Formula; Symmetry; Case; Method; Volume [Å³ per atom]; observed
Pt₃CoAl₄; R3; -; EAM (force field); 14.8; -
V₂O₃; R3̄m; at p = 4 GPa; PET-OMAD-S (machine-learned potential); 16.4; V2O3 (R-3c) at ambient pressure: volume = 9.88 Å³/atom (diffraction)
Cu₂ZnSiO₄; P3̄m1; -; rigid-ion Morse (force field); 10.8; -
AgTaO3; Pm-3m; -; GGA-PBE; 12.7; AgTaO3 (R3c): volume = 12.10 Å³/atom (diffraction)
PbHgSSe; R3m; at p = 1 GPa; DFT-LDA; 30.0; -
Hf₃Co₃GeSi₂; P6̄; -; r²SCAN; 14.4; -
NaLiAl₂Se₄; P4/mmm; -; PET-OMAD-S (machine-learned potential); 18.9; -
HfGeSi₂O₈; Pmmm; at p = 20 GPa; MACE-MPA-0+D3(BJ) (machine-learned potential); 8.9; -
isoferroplatinum (Pt₃Fe); -; -; EAM (force field); 13.9; volume = 14.42 Å³/atom (diffraction)
cinnabar-type HgSe; -; biaxial ε∥ = -0.5%, (0001) plane; PBE+D3(BJ); 25.8; unstrained HgSe (F-43m): volume = 28.15 Å³/atom (diffraction)
Ti₄Co₇Ge₆; Im3̄m; +2% [111] uniaxial strain; PET-MAD-S 1.6 (machine-learned potential); 13.0; -
δ-MoN; P63mc; -2% uniaxial strain along [1-100]; PET-MAD-S 1.6 (machine-learned potential); 10.0; unstrained MoN (P63mc): volume = 10.01 Å³/atom (diffraction)
MgNiCr₄O₈; F4̄3m; biaxial ε∥ = +3.6%, (111) plane; GGA-PBEsol; 10.6; -
In₂PSb; R3m; -0.75% [0001] uniaxial strain; vdW-DF-cx; 30.5; -
Li2TaNbO6; R-3; +2.4% biaxial strain in the (0001) plane; GGA-PBE; 11.2; -
TiS₂; P3̄m1; biaxial ε∥ = +1.2%, (0001) plane; PBE+D3(BJ); 18.3; unstrained TiS2 (P-3m1): volume = 19.14 Å³/atom (diffraction)
InGa₂Al₃P₆; Cm; +1.6% [001] uniaxial strain; GFN1-xTB (tight binding); 22.5; -
Ta6GeSi; Pm-3; +2% biaxial strain in the (001) plane; MACE-MPA-0 (machine-learned potential); 16.9; -
HgZn₃S₄; Pm; at p = 6 GPa; Stillinger-Weber (force field); 19.8; -
Mg₂CrWO₈; Amm2; -; PET-OMat-S (machine-learned potential); 13.4; -
Pt2NCl; P42; +0.5% biaxial strain in the (001) plane; PET-OMat-S (machine-learned potential); 21.4; -
Cd₂SSe; R3m; biaxial ε∥ = +1%, (0001) plane; SevenNet-l3i5 (machine-learned potential); 28.3; -
NbMoC₂; Pmm2; biaxial ε∥ = +0.5%, (001) plane; r²SCAN; 11.0; -
InAlBi₂; Pmmm; -; RPBE; 29.6; -